Experiment gives Sb2Te3 (R-3m) a volume of 31.97 Å³/atom (302 K, diffraction). rhombohedral Sb2Te3 [R-3m] (no spin) was studied in r2SCAN+rVV10, where its volume equals 32.8 Å³/atom. Cu3Cd2Mn3Tc8O24 [Pm-3] was studied in r2SCAN+U (remark: the magnetic order is undecided), where its largest atomic moment equals 4.07 μB, its magnetisation equals 0.16 T and its lead of parallel spins over the best other order equals -169 meV per magnetic atom. CuAl2PN4 [Pc] was studied in r2SCAN meta-GGA, where its volume equals 10.0 Å³/atom. Within r2SCAN meta-GGA, CoPd5Pb2Bi2Se4 [C2, monoclinic] is found to have a formation energy of -0.36 eV/atom. Within r2SCAN meta-GGA, Pd3S2 [R32] is found to have a volume of 17.2 Å³/atom. ScBe4C2N [R-3m, rhombohedral] was studied in r2SCAN meta-GGA, where its magnetic moment equals 0.00 μB/atom. Fe2GaCrO6 [Cm, monoclinic] was studied in r2SCAN+U, where its lead of parallel spins over the best other order equals -145 meV per magnetic atom. Experimentally, InP (F-43m) has a density of 4.78 g/cm³ (zincblende) and a cohesive energy of 3.48 eV per atom. InP was studied in r2SCAN+rVV10, where its density equals 4.75 g/cm³ and its cohesive energy equals 3.45 eV/atom. Cu2NbO4F [C2, monoclinic] was studied in r2SCAN meta-GGA, where its largest atomic moment equals 0.62 μB and its lead of parallel spins over the best other order equals -46 meV per magnetic atom. Within r2SCAN meta-GGA, NbCu4 [P63/mmc, hexagonal] is found to have a magnetic moment of 0.00 μB/atom. NaVO(AsO4) [P21/c, monoclinic] was studied in r2SCAN+U, where its magnetic moment equals 0.00 μB/atom. Ca3LaAlAs4 [P-6m2, hexagonal] was studied in r2SCAN meta-GGA, where its magnetic moment equals 0.00 μB/atom. Within r2SCAN meta-GGA, AlB3C3 [R-3c, rhombohedral] is found to have a magnetic moment of 0.00 μB/atom. CeScCdH7 [C2/m] was studied in r2SCAN meta-GGA (remark: the magnetic order is undecided), where its largest atomic moment equals 0.72 μB, its magnetisation equals 0.10 T and its size of the spin polarisation at Fermi level equals 91 %. Within DFT (PBEsol), Nb4Fe2Ge [P6/mmm, hexagonal] is found to have a calculated band gap of 0.00 eV. Within r2SCAN+U, BaU2O6 [P4/mmm] is found to have a formation energy of -3.52 eV/atom. Within r2SCAN meta-GGA, Sc4PdPt [Pmc21, orthorhombic] is found to have a volume of 20.4 Å³/atom. In experiments on AlF3 (R-3c), the cohesive energy is 2067.5 kJ/mol (298.15 K, enthalpy of atomisation at 298 K). In experiments on AlF3 (trigonal, R-3c), the density is 3.1 g/cm³. Within r2SCAN meta-GGA, AlF3 [R3m, rhombohedral] is found to have a density of 2.64 g/cm³ and a cohesive energy of 5.18 eV/atom. Within r2SCAN+rVV10, MnC6S [Amm2] is found to have a density of 2.46 g/cm³, an energy above competing phases of 126 meV/atom, a cohesive energy of 6.75 eV/atom and a states at Fermi level of 0.00 per eV per atom. Within PBEsol+DMFT at 600 K with a fixed double counting, Ni2Pd9AlTe2 [P4/mmm] (double counting: fixed, bands: pbesol, kelvin: 600) is found to have a magnetic ions' share of the states at the poorer edge of the gap by DMFT, taken as 0 if there is no gap or a wide band sets it of 0.00 %. MgRu2Te5 [Pmn21, orthorhombic] was studied in r2SCAN+rVV10, where its formation energy equals -0.52 eV/atom. NiVO3 [Cc, monoclinic] was studied in r2SCAN+U, where its magnetic moment equals 0.00 μB/atom. HfTi2C3 [Immm] was studied in r2SCAN meta-GGA, where its resistivity at 300 K equals 15.3 μΩ cm. Fe9(OH)27·5H2O [P1, triclinic] was studied in r2SCAN+U+rVV10, where its density equals 2.82 g/cm³ and its energy above competing phases equals 46 meV/atom. Within r2SCAN meta-GGA, MnAl4 [Im-3m, cubic] is found to have a volume of 17.9 Å³/atom. Experimentally, KAlH4 (Pnma) has a density of 1.24 g/cm³. Within r2SCAN meta-GGA, α-KAlH4 is found to have a density of 1.28 g/cm³ and a cohesive energy of 2.57 eV/atom. Within r2SCAN meta-GGA, KAl2TaO6 [Pna21, orthorhombic] (non-spin-polarized) is found to have a density of 4.79 g/cm³ and a cohesive energy of 6.35 eV/atom. Mn2VS3 [Pbcm, orthorhombic] was studied in r2SCAN+rVV10, where its density equals 4.35 g/cm³, its energy above competing phases equals 3 meV/atom and its cohesive energy equals 4.69 eV/atom. a VP(1 0 5) slab [I41md, tetragonal] was studied in r2SCAN meta-GGA, where its surface energy equals 2.26 J/m2. In the lab, Hg0.25Cd0.75Te (alloy, F-43m) shows an optical gap of 1.03 eV (film, electrodeposited, annealed at 300 C, optical absorption). Within r2SCAN+rVV10, ordered Hg0.25Cd0.75Te [P-43m, cubic] is found to have a calculated least direct gap of 0.69 eV. V2NiH6 [Immm, orthorhombic] was studied in r2SCAN meta-GGA, where its magnetic moment equals 0.00 μB/atom. HfFe3As4 [P-3m1, trigonal] was studied in r2SCAN+rVV10, where its magnetic moment equals 0.00 μB/atom.